| compound | space group | system | theory | remark | result | expt. |
|---|---|---|---|---|---|---|
| Zn2TiO4 | Pbam, No. 55 | - | DFT (PBEsol) | - | theoretical lowest direct band-gap energy E_dir 2.217 eV | Zn2TiO4 (cubic inverse spinel, Fd-3m): optical gap 3.56 eV (direct Tauc plot, phase assigned within multiphase powder, diffuse reflectance Tauc plot) |
| PdGeS4 | P-1, No. 2 | - | DSH | - | theoretical bandgap 1.14 eV | - |
| TiPt2S3Se3 | Cm, No. 8 | - | r²SCAN+D3(BJ) | - | lowest optical-branch frequency at the BZ center (negative for an imaginary mode) 37.71 1/cm | - |
| SrLa2SnO6 | R3 | - | DFT (PBEsol) | - | bulk modulus B0 105 GPa | - |
| ordered Mg0.5Cd0.25Zn0.25Te | Pmm2, No. 25 | - | DFT-LDA | - | E_f -0.60 eV atom⁻¹ | - |
| LaYSc2Au4Al4 | C2/m, No. 12 | on the lattice of LaYSc2Au4Ga4 | vdW-DF2 | - | D(E) averaged from about 0.4 eV below to about 0.4 eV above EF 0.679 states/eV per atom | - |
| GaIn4As3Bi2 | R3m, No. 160 | - | HSEsol | - | atomic volume 30.0 A^3/atom | - |
| InAlN2 | P3m1 | -1.6% uniaxial strain along [1-100] | LAK | - | theoretical bandgap 1.63 eV | Al0.5In0.5N (alloy, wurtzite, P63mc): optical gap 2.56 eV (film, sputtered on sapphire, degenerate n-type 10^20-10^21 cm-3, Burstein-Moss shifted) |
| Pd3Cu2In | P-6m2, No. 187 | - | PET-OMat-S (machine-learned potential) | - | GH 37.41 GPa; Hill Young's modulus EH 101.9 GPa; C11 160.1 GPa; C12 106.3 GPa; C13 93.57 GPa; C33 204.9 GPa | - |
| CaGeO3 perovskite | Pnma, No. 62 | -0.5% uniaxial strain along [001] | r²SCAN+D3(BJ) | - | theoretical lowest direct band-gap energy E_dir 3.112 eV | - |
| Ba2Ca2As2O | I4/mmm, No. 139 | - | SOGGA | - | E_f -1.72 eV atom⁻¹ | - |
| WSe3 | Im-3 | -3% biaxial strain in the (001) plane | GAM | - | total energy per atom referenced to zero strain 22.03 meV per atom; average of the two in-plane principal stresses (tension taken as positive) -5.175 GPa | - |
| GeSi2 | I-4m2, No. 119 | -3% biaxial strain in the (001) plane | DFT (PBEsol) | - | atomic volume 20.1 A^3/atom | - |
| B2 AlIr | Pm-3m, No. 221 | - | DFT (PBEsol) | - | length of lattice vector a 2.991 Å; theoretical density 13.61 g/cm³; average nearest-neighbor distance 2.590 Å; mean interatomic distance between aluminum and its 8 nearest neighbouring atoms 2.590 Å | a = 2.988 Å (polycrystal, X-ray diffraction), density 13.709 g/cm³ (X-ray) |
| Ti5TaAl2C4 | P3m1, No. 156 | - | HSE06 hybrid DFT | - | E_f -0.92 eV atom⁻¹ | - |
| ordered YOI0.75Br0.25 | Cm, No. 8 | - | HSE06+D3(BJ) | - | electron effective mass 1.04 m_0 | - |
| Kr | Pm-3n, No. 223 | at 3 GPa | DFT-LDA | - | atomic volume 31.7 A^3/atom | - |
| HfZr2Se6 | P-31m, No. 162 | - | rev-vdW-DF2 | - | atomic volume 25.3 A^3/atom | - |
| PtGe2 | Pnnm | - | r2SCAN meta-GGA | - | E_f -0.32 eV atom⁻¹ | - |
| ordered CdS0.2Te0.8 | I-4, No. 82 | - | HSE06 hybrid DFT | - | theoretical bandgap 1.52 eV | - |
| Ti2RuB2 | P4/mbm, No. 127 | - | TPSS | - | D(E) averaged from about 0.2 eV below to about 0.2 eV above EF 0.191 states/eV per atom | - |
| ScAuO2 | P6_3/mmc, No. 194 | - | HSE06 hybrid DFT | - | length of lattice vector a 3.248 Å; theoretical density 8.227 g/cm³ | - |
| LaPt2Al2B | P4/mmm, No. 123 | - | HISS | - | D(E) averaged from about 0.2 eV below to about 0.2 eV above EF 0.410 states/eV per atom | - |
| Mg2Al2O5 | Ima2, No. 46 | - | MS1 | - | E_f -2.94 eV atom⁻¹ | - |
| Sr6ZrO8 | Fm-3m, No. 225 | +3% uniaxial strain along [111] | vdW-DF3-opt2 | - | atomic volume 17.5 A^3/atom | - |
| ordered CsBr0.75I0.25 | Cmmm, No. 65 | - | r2SCAN meta-GGA | - | lowest optical-branch frequency at the BZ center (negative for an imaginary mode) 22.05 1/cm; relative permittivity εr (electronic contribution, averaged over directions) 2.495; long-wavelength refractive index n∞ averaged over polarisation directions 1.580 | - |
| SbS2 | C2/m, No. 12 | +1% biaxial strain in the (001) plane | SCAN+rVV10 | - | total energy per atom referenced to zero strain 1.205 meV per atom; average of the two in-plane principal stresses (tension taken as positive) 0.912 GPa | - |
| Pt6CuSb | Fm-3m | - | HSE06 hybrid DFT | without LO-TO splitting | highest Γ-point phonon frequency 198 1/cm | - |
| half-Heusler TiPtGe | F-43m, No. 216 | at 6 GPa | r2SCAN meta-GGA | - | lowest optical-branch frequency at the BZ center (negative for an imaginary mode) 209.9 1/cm; mean κ_lat (T = 300 K) 33.64 W/(m K); isotropic average of the lattice thermal conductivity tensor at 300 K in the absence of isotopic disorder 34.74 W/(m K) | - |
| ZnTl2SiP4 | I-42m, No. 121 | - | HSE06 hybrid DFT | without LO-TO splitting | highest Γ-point phonon frequency 454 1/cm | - |
| Cu3AsS4 | P-43m | +3% biaxial strain in the (111) plane, other dimensions held | HSE06 hybrid DFT | doubtful | theoretical bandgap 0.36 eV | unstrained Cu3AsS4 (Pmn21): band gap 1.24 eV |
| Zr5Al | Cmmm, No. 65 | - | r2SCAN meta-GGA | - | E_f -0.18 eV atom⁻¹ | - |